First-principles data

Sr4Y2Fe6O15 (Fmm2, No. 42)
functional: r2SCAN+U shifted to the HSE06 gap
refractive index along the a axis at 589 nm: 2.32
refractive index for 589 nm light polarised parallel to the b-axis: 2.24
refractive index at 589 nm for light polarized along c: 2.17

GdBe2B4O8(BO3) (Pna2_1, No. 33)
functional: r2SCAN shifted to the HSE06 gap
refractive index along the a axis at 589 nm: 1.62
refractive index for 589 nm light polarised parallel to the b-axis: 1.63
refractive index at 589 nm for light polarized along c: 1.61

NaInNpS4 (Imma, No. 74)
functional: r2SCAN+rVV10 shifted to the HSE06 gap
refractive index along the a axis at 589 nm: 2.35
refractive index for 589 nm light polarised parallel to the b-axis: 2.52
refractive index at 589 nm for light polarized along c: 2.39

C14H16N10O8S2 (P-1, No. 2)
functional: r2SCAN+rVV10 shifted to the HSE06 gap
index of refraction at 40° to the b-axis for a wavelength of 589 nm: 1.55
589 nm refractive index for polarization 54° off the c-axis: 1.88
refractive index at 589 nm in a direction 26° from the a axis: 2.02

NH4CdCl3 (Pnma, No. 62)
functional: r2SCAN+rVV10 shifted to the HSE06 gap
refractive index along the a axis at 589 nm: 1.78
refractive index for 589 nm light polarised parallel to the b-axis: 1.80
refractive index at 589 nm for light polarized along c: 1.79
measured: refractive index 1.748 (powder, at 589 nm, greatest principal value, grain immersion in white light)

LiBa2GeH (P2_1/m, No. 11)
functional: r2SCAN+rVV10 shifted to the HSE06 gap
refractive index for 589 nm light polarised parallel to the b-axis: 3.29
589 nm refractive index for polarization 22° off the c-axis: 3.38
refractive index at 589 nm in a direction 43° from the a axis: 3.93

Ba6Sb3As (P2_1/c, No. 14)
functional: r2SCAN+rVV10 shifted to the HSE06 gap
refractive index along the a axis at 589 nm: 3.72
refractive index at 589 nm normal to the ab plane: 3.86
refractive index for 589 nm light polarised parallel to the b-axis: 3.97

La2MgTe4 (I-42d, No. 122)
functional: r2SCAN+rVV10 shifted to the HSE06 gap
real part of the refractive index at 589 nm with the electric field perpendicular to c: 3.91
refractive index at 589 nm for light polarized along c: 3.84

PoBr (C2/m, No. 12)
functional: r2SCAN shifted to the HSE06 gap+SOC
refractive index for 589 nm light polarised parallel to the b-axis: 3.00
refractive index at 589 nm for light polarized along c: 3.50
refractive index n at 589 nm for polarisation normal to (100): 4.50

Ba5V3O12F (P6_3/m, No. 176)
functional: r2SCAN shifted to the HSE06 gap
real part of the refractive index at 589 nm with the electric field perpendicular to c: 1.89
refractive index at 589 nm for light polarized along c: 1.88

Na3In3HfS8 (R-3m, No. 166)
functional: r2SCAN shifted to the HSE06 gap
real part of the refractive index at 589 nm with the electric field perpendicular to c: 2.64
refractive index at 589 nm for light polarized along c: 2.36

SnTe2 (Ibam, No. 72)
functional: r2SCAN+rVV10 shifted to the HSE06 gap
refractive index along the a axis at 589 nm: 3.55
refractive index for 589 nm light polarised parallel to the b-axis: 3.59
refractive index at 589 nm for light polarized along c: 3.86